DFT results

We ran DFT (r2SCAN) on rhombohedral FeMnNZn [R3m] and found that its colour CIELAB (L*) is 76, its colour CIELAB (a*) is 1, its colour CIELAB (b*) is 3 and its colour CIELAB (C*) is 4.
When nickelaustinite AsCaHNiO5 is calculated with r2SCAN+U, the largest spin moment within a sphere is 1.68 μB, the mean spin splitting in the top 1 eV of filled states is 0.004 eV, the mean spin splitting in the bottom 1 eV of empty states is 0.012 eV and the best other order less best altermagnet is 2.0 meV per magnetic atom.
We ran DFT (r2SCAN) on orthorhombic AgAu3Ba4 [Pmm2] and found that its width of hyperbolic range is 0.00 eV and its mean interband ε2 from 800 to 2500 nm is 19.
When orthorhombic Al6Rh [Cmcm] is calculated with DFT (r2SCAN), the permittivity at 633 nm (ε1) is -9.8 and the permittivity at 633 nm (ε2) is 39.
When orthorhombic FeLiO4Pt [Imma] is calculated with r2SCAN+U, the energy above hull is 0.0 meV/atom, the density is 6.92 g/cm³ and the formation energy with spin-orbit coupling is -1.461 eV/atom.
We ran r2SCAN+rVV10 shifted to the HSE06 gap on tetragonal Fr2I2K2O [I4/mmm] and found that its calculated onset above band gap is 0.10 eV, its onset of direct absorption at 10 per μm is 4.22 eV, its direct absorption at 589 nm is 0.00 per μm and its efficiency of an ideal solar cell 0.5 μm thick by direct absorption is 11.8 %.
Experiment gives CdTe (F-43m) a band gap of 1.45 eV (bulk) and a band gap of 1.44 eV. We ran hybrid DFT (HSE06) on hexagonal CdTe (cadmium(II) telluride) [P6_3/m] and found that its calculated least direct gap is 1.72 eV, its calculated band gap with spin-orbit coupling is 1.49 eV and its calculated least direct gap with spin-orbit coupling is 1.49 eV.
When monoclinic CsLiS2Sn [C2/m] is calculated with r2SCAN+rVV10, the formation energy is -1.14 eV/atom.
We ran DFT (r2SCAN) on monoclinic Ca2LaO6Rh [P2_1/c] and found that its electrons per atom (filled shells, O 2p) is 4.9 and its band centre from the Fermi level (filled shells, O 2p) is -2.65 eV.
When tetragonal LaMnO6SrW [I-4] is calculated with DFT (r2SCAN), the mean spins with what they induce (Mn) is 4.79 μB and the mean spins with what they induce (W) is 0.89 μB.
When orthorhombic As2Pd4Sr [Cmmm] is calculated with DFT (r2SCAN), the mean Bader charge (Sr) is 1.45 e, the mean Bader charge (Pd) is -0.24 e and the mean Bader charge (As) is -0.24 e.
When monoclinic CoF4Fe [P2_1/c] is calculated with r2SCAN+U, the elastic constant (C44) is 52.5 GPa, the elastic constant (C55) is 33.1 GPa, the elastic constant (C66) is 71.2 GPa, the elastic constant (C15) is 16.8 GPa, the elastic constant (C25) is -6.4 GPa and the elastic constant (C35) is 14.4 GPa.